Simulation summary

Compound & Space group & Theory & Atomic volume [Å^3/atom] & experimental value \\
\hline
orthorhombic Ni3Fe & Pmmn & GGA-PBE & 11 & Ni3Fe (Pm-3m): volume = 11.14 Å³/atom (diffraction) \\
monoclinic ordered AlP0.75Sb0.25 & Cm & GGA-PBE & 23 & - \\
trigonal Mg3Cd3S3TeSe2 & P31m & LDA & 26 & - \\
α-GeS & - & rVV10 & 22 & volume = 20.48 Å³/atom (diffraction) \\
InVO4-III & - & PET-OMAD-S (machine-learned potential) & 14 & volume = 13.53 Å³/atom (diffraction) \\
LiZnP & F-43m & PET-OMAD-S+D3(BJ) (machine-learned potential) & 15 & volume = 16.08 Å³/atom (diffraction) \\
NaCl-type SrS & - & r²SCAN & 28 & volume = 27.27 Å³/atom (diffraction) \\
orthorhombic Sr2Cu3NiAs4 & C222 & GGA-PBE & 19 & - \\
monoclinic Al5InSbAs4P & Cm & GGA-PBEsol & 24 & - \\
NbMoS4 & Pmmn & PBE+D3(BJ) & 18 & - \\
Cd2MgZnS3Te & Pm & GGA-PBE & 26 & - \\
antifluorite Rb2S & Fm-3m & PET-OMat-S (machine-learned potential) & 40 & volume = 37.31 Å³/atom (diffraction) \\
orthorhombic ordered W0.6Mo0.4 & Fmmm & r²SCAN & 16 & - \\
orthorhombic ordered Sn0.375Si0.125Ge0.5 & Fmm2 & GGA-PBE & 28 & - \\
Rb2Pt3S4 & Fmmm & GGA-PBEsol & 25 & volume = 25.59 Å³/atom (diffraction) \\
rhombohedral TaS2 & R-3m & PBE+D3(BJ) & 19 & TaS2 (Fmm2): volume = 35.06 Å³/atom (diffraction) \\
monoclinic Ge2SnSi3N8 & Cm & PET-OMat-S (machine-learned potential) & 10 & - \\
monoclinic PdAu & P2/m & SevenNet-0 (machine-learned potential) & 17 & - \\
trigonal MgCd2Zn3O6 & P31m & r2SCAN+D4 & 13 & - \\
SrFe2As2 & I4/mmm & PET-OMat-S (machine-learned potential) & 18 & volume = 19.04 Å³/atom (diffraction) \\
orthorhombic HfTa2C3 & Immm & GGA-PBE & 12 & - \\
tetragonal ordered Sc0.5Al0.5N & P4/mmm & LDA & 10 & - \\
orthorhombic RuNi3 & Pmmn & PET-OMat-S (machine-learned potential) & 12 & - \\
C & Fd-3m & Tersoff (force field) & 6 & volume = 5.67 Å³/atom (283 K, diffraction) \\
AgAl5 & P2/m & r²SCAN & 16 & - \\
Ga5AlP6 & Cm & PET-MAD-S 1.6+D3(BJ) (machine-learned potential) & 20 & - \\
cubic Ag4SO & P-43m & PBE+U & 22 & - \\
orthorhombic MgZnGeO4 & Imma & GGA-PBEsol & 10 & - \\
CsLuS2 & R-3m & GGA-PBE & 28 & - \\
tetragonal Ta3B2 & P4/mbm & GGA-PBE & 13 & - \\
orthorhombic Sc2AlInN4 & Pmm2 & r2SCAN+rVV10 & 11 & - \\
orthorhombic PtPdGeSi & Pmc21 & MACE-MPA-0 (machine-learned potential) & 16 & - \\